When LaCl3 (P63/m) is measured, the optical gap is 6.53 eV (10 K, luminescence excitation spectrum) and the density is 3.86 g/cm³ (single crystal). HSE predicts that hexagonal LaCl3 (P63/m) has a calculated minimum vertical gap between the valence and conduction bands of 5.81 eV and a D_calc of 3.77 g/cm3.

HSE gives Na4TiO4 (Cmcm, no. 63) a calculated minimum vertical gap between the valence and conduction bands of 4.92 eV.

r²SCAN gives SrCu2(BO3)2 (I-42m, no. 121) a calculated minimum vertical gap between the valence and conduction bands of 1.61 eV.

HSE predicts that NbHS2 (P63/mmc) has a calculated minimum vertical gap between the valence and conduction bands of 2.74 eV.

HSE predicts that LaLuO2Te (P4/nmm, no. 129) has a calculated minimum vertical gap between the valence and conduction bands of 2.75 eV.

HSE predicts that PbInBr3 (Cmcm, no. 63) has a calculated minimum vertical gap between the valence and conduction bands of 2.79 eV.

HSE gives BeHCO (P3m1, no. 156) a calculated minimum vertical gap between the valence and conduction bands of 4.55 eV.

HSE predicts that Cs2ZnO2 (I4/mmm, no. 139) has a calculated minimum vertical gap between the valence and conduction bands of 3.52 eV.

r2SCAN+rVV10 gives Na4TiSe4 (Pnma) a calculated minimum vertical gap between the valence and conduction bands of 2.45 eV.

HSE gives PbSnI4 (P2/m, no. 10) a calculated minimum vertical gap between the valence and conduction bands of 2.53 eV and a calculated E_g (with SOC) of 1.96 eV.

HSE predicts that AlSiS3 (C2/m, no. 12) has a calculated minimum vertical gap between the valence and conduction bands of 3.66 eV.

HSE gives NaTaN2 (R-3m, no. 166) a calculated minimum vertical gap between the valence and conduction bands of 2.92 eV.

HSE gives Cs2Hg3Sn2S8 (P-1, no. 2) a calculated minimum vertical gap between the valence and conduction bands of 2.72 eV.

HSE gives NaLi2H3 (Cmc21) a calculated minimum vertical gap between the valence and conduction bands of 5.21 eV.

HSE predicts that Pb2(BO3)I (P321, no. 150) has a calculated minimum vertical gap between the valence and conduction bands of 4.04 eV.

HSE predicts that Ba2BiScO6 (Fm-3m) has a calculated minimum vertical gap between the valence and conduction bands of 3.49 eV.

HSE gives MgBe2N2 (P-3m1, no. 164) a calculated minimum vertical gap between the valence and conduction bands of 6.56 eV.

HSE predicts that GeAs4S4 (I4_1/a, no. 88) has a calculated minimum vertical gap between the valence and conduction bands of 2.41 eV.

HSE gives K4P2S6 (C2/m) a calculated minimum vertical gap between the valence and conduction bands of 4.18 eV.

HSE predicts that layered perovskite NaYTiO4 (P-42_1m, no. 113) has a calculated minimum vertical gap between the valence and conduction bands of 4.26 eV.

r²SCAN gives TlPb6S7 (P-1, no. 2) a calculated minimum vertical gap between the valence and conduction bands of 0.53 eV.

r²SCAN gives AlVO4 (C2/m, no. 12) a calculated minimum vertical gap between the valence and conduction bands of 3.44 eV.

HSE predicts that HgPtSeS (Cm, no. 8) has a calculated minimum vertical gap between the valence and conduction bands of 2.35 eV, a D_calc of 8.28 g/cm3 and a decomposition energy ΔE_d (compound minus competing phases) of 78 meV/atom.

HSE gives SbF3 (Pnma, no. 62) a calculated minimum vertical gap between the valence and conduction bands of 5.83 eV.

HSE predicts that (NO2)ClF6 (Cmmm, no. 65) has a calculated minimum vertical gap between the valence and conduction bands of 3.76 eV.

HSE gives KSbTe2 (C2/c) a calculated minimum vertical gap between the valence and conduction bands of 1.42 eV.

r2SCAN+rVV10 predicts that BiCl3 (P6_3/m, no. 176) has a calculated minimum vertical gap between the valence and conduction bands of 3.69 eV.

As measured, Ru2Ge3 (Pbcn) has a band gap of 0.52 eV (low-temperature, thermal gap). HSE gives Ru2Ge3 (Pbcn, no. 60) a calculated minimum vertical gap between the valence and conduction bands of 0.87 eV.

As measured, NaBeAs (P63/mmc) has a density of 3.16 g/cm³ (Ni2In type, directly measured density). HSE predicts that NaBeAs (P63/mmc) has a calculated minimum vertical gap between the valence and conduction bands of 2.11 eV, a D_calc of 3.16 g/cm3 and a decomposition energy ΔE_d (compound minus competing phases) of -107 meV/atom.

HSE gives LiPH2Se2 (C2/m, no. 12) a calculated minimum vertical gap between the valence and conduction bands of 2.51 eV.

As measured, MgMoO4 (C2/m) has a band gap of 4.97 eV (single crystal, optical absorption edge). r²SCAN gives MgMoO4 (P-42_1m, no. 113) a calculated minimum vertical gap between the valence and conduction bands of 2.00 eV.

HSE gives TlAlO2 (R-3c, no. 167) a calculated minimum vertical gap between the valence and conduction bands of 3.67 eV.